Within DFT (PBEsol), PdAuSn₈ [C222] (+1% biaxial strain in the (001) plane) is found to have a density of states within about 0.2 eV of the Fermi level of 0.438 states/eV per atom.
TiB [Pnma] (+6.75% shear strain between [001] and [010]) was studied in WC, where its density of states within about 0.2 eV of the Fermi level equals 0.518 states/eV per atom.
Within DFT (PBEsol), Ta₃NbC₄ [Pmmm] (-0.75% uniaxial strain along [001]) (remark: doubtful: the k-mesh, or the interpolation on it, may be too coarse) is found to have a density of states within about 0.2 eV of the Fermi level of 0.318 states/eV per atom.
TiMoTe4 [P-6m2] (on the lattice of WMoTe4) was studied in rev-vdW-DF2, where its density of states within about 0.2 eV of the Fermi level equals 0.400 states/eV per atom.
Within SCAN, WMo₂Pt₆ [C2/m] (-2.4% uniaxial strain along [001], other dimensions held) is found to have a density of states within about 0.2 eV of the Fermi level of 0.507 states/eV per atom.
Within DFT (PBEsol), HfWTe₈ [P422] is found to have a density of states within about 0.2 eV of the Fermi level of 0.307 states/eV per atom.
Within DFT (PBEsol), Ta₃VC₄ [Pm3̄m] is found to have a density of states within about 0.2 eV of the Fermi level of 0.423 states/eV per atom.
Within DFT (PBE), HfNbO₄ [P4̄m2] (-2.4% uniaxial strain along [110]) is found to have a density of states within about 0.2 eV of the Fermi level of 0.657 states/eV per atom, an energy relative to the unstrained cell of 7.120 meV/atom and a uniaxial stress, positive in tension of -8.449 GPa.
NiCo₂Ge [Fm3̄m] was studied in SCAN, where its density of states within about 0.2 eV of the Fermi level equals 0.727 states/eV per atom, its mean Fermi velocity equals 3.320 10⁵ m/s, its spin polarisation near the Fermi level equals -51.95 % and its largest spin moment on one atom equals 1.387 μB.
Within DFT (PBEsol), CsBiO₃ [Pm3̄m] (-1.6% uniaxial strain along [001]) (remark: doubtful) is found to have a density of states within about 0.2 eV of the Fermi level of 0.595 states/eV per atom.
SnGe₂Si₅ [P3m1] (+0.8% biaxial strain in the (0001) plane) was studied in revTPSS, where its density of states within about 0.2 eV of the Fermi level equals 0.125 states/eV per atom, its energy relative to the unstrained cell equals -0.727 meV/atom and its mean in-plane stress, positive in tension equals 1.412 GPa.
MnP-type FeP was studied in AM05, where its density of states within about 0.2 eV of the Fermi level equals 0.329 states/eV per atom and its largest spin moment on one atom equals 0.557 μB. As measured, it has an ordered moment of 0.37 μB (MnP-type orthorhombic, helimagnetic, for Fe, neutron diffraction).
Within DFT-LDA, Mn₂PtNi [Pmmm] (+0.5% biaxial strain in the (001) plane) (remark: doubtful) is found to have a density of states within about 0.2 eV of the Fermi level of 1.337 states/eV per atom, a mean Fermi velocity of 2.150 10⁵ m/s, an energy relative to the unstrained cell of 0.947 meV/atom and a mean in-plane stress, positive in tension of 2.894 GPa.
NiSi [Pmmn] (-2.4% biaxial strain in the (100) plane) was studied in RPBE, where its density of states within about 0.2 eV of the Fermi level equals 0.278 states/eV per atom and its mean Fermi velocity equals 5.706 10⁵ m/s.
Within AM05, Zn₂AgAl [F4̄3m] (on the lattice of Li2AgAl) is found to have a density of states within about 0.2 eV of the Fermi level of 0.380 states/eV per atom and a mean Fermi velocity of 11.97 10⁵ m/s.
Cu₄O₂SeS [P2] was studied in DFT (PBEsol), where its density of states within about 0.2 eV of the Fermi level equals 0.431 states/eV per atom.
InGa₃N₂Sb₂ [Cm] was studied in DFT (PBEsol), where its density of states within about 0.2 eV of the Fermi level equals 0.268 states/eV per atom.
rock-salt TiC (+1.5% biaxial strain in the (001) plane, other dimensions held) was studied in DFT (PBEsol), where its density of states within about 0.2 eV of the Fermi level equals 0.153 states/eV per atom, its mean Fermi velocity equals 5.597 10⁵ m/s, its energy relative to the unstrained cell equals 8.703 meV/atom and its mean in-plane stress, positive in tension equals 9.208 GPa.
NiAg [R-3m] was studied in r2SCAN meta-GGA, where its density of states within about 0.2 eV of the Fermi level equals 0.900 states/eV per atom, its mean Fermi velocity equals 3.994 10⁵ m/s, its spin polarisation near the Fermi level equals -62.96 % and its largest spin moment on one atom equals 0.562 μB.
NiZnN₂Cl₂ [Amm2] was studied in rev-vdW-DF2, where its density of states within about 0.2 eV of the Fermi level equals 0.419 states/eV per atom.
Ti₄Al₂CN [P3̄m1] (-1% biaxial strain in the (0001) plane) was studied in r²SCAN+rVV10, where its density of states within about 0.2 eV of the Fermi level equals 0.419 states/eV per atom.
Within DFT-LDA, NbS₂ [P3̄m1] is found to have a density of states within about 0.2 eV of the Fermi level of 0.540 states/eV per atom and a mean Fermi velocity of 4.885 10⁵ m/s.
α-ZrSi [Pnma] (+2.25% shear strain between [010] and [100]) was studied in DFT (PBEsol), where its density of states within about 0.2 eV of the Fermi level equals 0.266 states/eV per atom, its energy relative to the unstrained cell equals 4.154 meV/atom and its shear stress equals 3.413 GPa.
CoAgAl₂ [P4/mmm] was studied in DFT (PBE), where its density of states within about 0.2 eV of the Fermi level equals 0.308 states/eV per atom, its mean Fermi velocity equals 6.773 10⁵ m/s, its spin polarisation near the Fermi level equals 12.53 % and its largest spin moment on one atom equals 0.556 μB.